HfTa₃Si₄ (hafnium tantalum silicide) (Pmma), under an applied pressure of 6 GPa by DFT (PBEsol) -> electronic DOS in a window of about ±0.4 eV centered on the Fermi energy 0.401 states/eV per atom
GeSi₆C (Pm), +2% equibiaxial strain in (010) by GFN1-xTB (tight binding) -> volume 19.8 Å³ per atom
SnSeTe (P-3m1) by rVV10 -> volume 30.9 Å³ per atom
A15 PtNb₃ (Pm-3n), +1% strain applied along the [110] axis by DFT (PBEsol) -> electronic DOS in a window of about ±0.2 eV centered on the Fermi energy 1.211 states/eV per atom, total energy per atom referenced to zero strain 1.003 meV atom⁻¹, σ_uniaxial (tensile > 0) 2.080 GPa
Sn₃Si₅ (tin silicide) (P3m1), in the Ge₃Si₅ lattice by PW91 -> theoretical bandgap 0.00 eV
double perovskite AgCs₂SbCl₆ by DFT (PBE) -> volume 31.9 Å³ per atom; vs experiment: volume = 30.32 Å³/atom (213 K, diffraction)
BiSbTe₃ (Cm) by PET-OMat-S+D3(BJ) (machine-learned potential) -> volume 32.9 Å³ per atom
ZrTiSe₂Te₂, two-dimensional structure by MS2 -> theoretical bandgap 0.00 eV
Mo₃ReS₈ (molybdenum rhenium sulfide) (Pmm2), -4.5% equibiaxial strain in (010) by PBE+D3(BJ) -> lattice constant a 2.991 Å, length of lattice vector b 12.28 Å, length of lattice vector c 5.203 Å, crystal density 6.351 g/cc, mean nearest-neighbour (NN) spacing 2.376 Å, distance from molybdenum to the closest atom in its first coordination shell 2.372 Å
Hf5ZrN6 (P2/m), +1% uniaxial strain along [010] by DFT (r2SCAN) -> volume 11.6 Å³ per atom
AlInPSb (Pmm2) by PBEsol+D3(BJ) (remark: without LO-TO splitting) -> top zone-centre optical mode 390 1/cm
KSrIn₃P₄ (potassium strontium indium phosphide) (P-43m) by DFT (PBE) -> theoretical min. direct gap 0.338 eV
open-framework Si (Si24) by DFT (PBE) -> harmonic mean of the directional hole effective masses 0.298 m0; vs experiment: Si (Fd-3m): hole mass = 0.5 m_e (single effective mass)
InAl₇N₄P₄ (Cm), +3% equibiaxial strain in (010) by DFT (PBE) -> distance from P to its farthest first-shell neighbor 2.461 Å, perpendicular strain ε⊥ along the (010) normal -1.660 %
NiS (nickel sulfide) (P4₂/mmc), in the PtS lattice by PET-OMat-S (machine-learned potential) -> shear modulus (VRH average) 29.95 GPa, VRH-averaged elastic modulus E 72.68 GPa, elastic tensor component C11 77.36 GPa, elastic tensor component C12 11.08 GPa, elastic tensor component C13 23.59 GPa, elastic tensor component C33 123.2 GPa
HfZrMo₂O₈ (hafnium zirconium molybdenum oxide) (C222) by CHGNet 0.3.0 (machine-learned potential) -> B0 122 GPa